First-principles data

Crystal	Space group	System	Method	Remark	Result	lab value
ZrCuGa2	P4/mmm	at 1.5 GPa	r2SCAN	-	electronic DOS in a window of about ±0.2 eV centered on the Fermi energy 0.327 states/eV per atom; average band velocity magnitude at EF 6.415 10⁵ m/s	-
bcc Ta	-	-1.5% biaxial strain in the (111) plane, other dimensions held	LDA	-	electronic DOS in a window of about ±0.2 eV centered on the Fermi energy 1.345 states/eV per atom; average band velocity magnitude at EF 6.057 10⁵ m/s; polarization-averaged intraband plasma energy 9.259 eV; in-plane Drude plasma frequency 9.255 eV; Drude plasma energy ħω_p along the c axis 9.266 eV; ⟨ρλ⟩ (orientational average) 4.038 10⁻¹⁶ Ω m²	unstrained Ta (Im-3m): plasma energy 7.2 eV (295 K, Drude fit), plasma energy 6.2 eV
Ag2 Ti1	P4/nmm	-	PBEsol	doubtful	electronic DOS in a window of about ±0.2 eV centered on the Fermi energy 0.491 states/eV per atom	-
La2 Sn2 Te1	R3̄m	-	HSEsol+SOC	-	electronic DOS in a window of about ±0.2 eV centered on the Fermi energy 0.319 states/eV per atom	-
Nb1 Ru1 V1	I4mm	-	r2SCAN	-	electronic DOS in a window of about ±0.2 eV centered on the Fermi energy 0.785 states/eV per atom; average band velocity magnitude at EF 4.190 10⁵ m/s	-
hexagonal ZrO	-	-	TM	-	electronic DOS in a window of about ±0.2 eV centered on the Fermi energy 0.033 states/eV per atom	-
α-ThSi2-type LaSi₂	-	-	HSE06	-	electronic DOS in a window of about ±0.2 eV centered on the Fermi energy 0.333 states/eV per atom	-
As1 Cu2 La1 P1	I4mm	-	WC	-	electronic DOS in a window of about ±0.2 eV centered on the Fermi energy 0.333 states/eV per atom	-
Mo1 Nb2 V1	Fm3̄m	-	TPSS	-	electronic DOS in a window of about ±0.2 eV centered on the Fermi energy 1.268 states/eV per atom; average band velocity magnitude at EF 4.902 10⁵ m/s	-
Ir1 Sr1 Zn2	R3m	-	LDA	-	electronic DOS in a window of about ±0.2 eV centered on the Fermi energy 0.469 states/eV per atom; average band velocity magnitude at EF 4.358 10⁵ m/s	-
Hf1 In1 Te2	R3̄m	-	HSE06	-	electronic DOS in a window of about ±0.2 eV centered on the Fermi energy 0.446 states/eV per atom; average band velocity magnitude at EF 5.897 10⁵ m/s	-
V₂CSn MAX phase	P6₃/mmc	-	AM05	-	electronic DOS in a window of about ±0.2 eV centered on the Fermi energy 0.731 states/eV per atom	-
Cu4 Ir3 Pt1	P4/mmm	-	WC	-	electronic DOS in a window of about ±0.2 eV centered on the Fermi energy 1.383 states/eV per atom	-
C1 Ti6	Cmmm	-	HSE06	-	electronic DOS in a window of about ±0.2 eV centered on the Fermi energy 0.488 states/eV per atom	-
Li1 O8	C2	-	HSEsol	doubtful: the k-mesh, or the interpolation on it, may be too coarse	electronic DOS in a window of about ±0.2 eV centered on the Fermi energy 0.199 states/eV per atom	-
Hf1 Si7	Fm3̄m	-	LDA	-	electronic DOS in a window of about ±0.2 eV centered on the Fermi energy 0.381 states/eV per atom	-
Cu1 O1 Pd1 Sb1	P4/nmm	-	WC	-	electronic DOS in a window of about ±0.2 eV centered on the Fermi energy 0.541 states/eV per atom	-
MgTiRuIr	F-43m	-	PBEsol+SOC	-	electronic DOS in a window of about ±0.2 eV centered on the Fermi energy 0.727 states/eV per atom	-
Ag2 Mg1 Si2 Y1	P3̄m1	-	MS-PBEl	-	electronic DOS in a window of about ±0.2 eV centered on the Fermi energy 0.319 states/eV per atom	-
1T-PtSe₂	P3̄m1	+0.75% shear strain between [11-20] and [0001]	rVV10	-	electronic DOS in a window of about ±0.2 eV centered on the Fermi energy 0.265 states/eV per atom; average band velocity magnitude at EF 3.936 10⁵ m/s; strain energy 0.104 meV/atom; shear stress component 0.202 GPa	-
Ag1 Cu2 Mo1	P4/mmm	on the lattice of MoPt2Ag	HSE06	-	electronic DOS in a window of about ±0.2 eV centered on the Fermi energy 0.424 states/eV per atom; average band velocity magnitude at EF 4.655 10⁵ m/s	-
Au1 Sr1 Zn1	Imma	-	MS-B86bl	-	electronic DOS in a window of about ±0.2 eV centered on the Fermi energy 0.587 states/eV per atom	-
BaVNiSb2	I-4m2	-	PBEsol+SOC	-	electronic DOS in a window of about ±0.2 eV centered on the Fermi energy 0.605 states/eV per atom; maximum spin magnetic moment on a single atom 1.461 μ_B; largest magnitude of the atomic orbital moment μL 0.025 μ_B	-
Al3 Pd4	Immm	-	optB88-vdW	-	electronic DOS in a window of about ±0.2 eV centered on the Fermi energy 0.393 states/eV per atom	-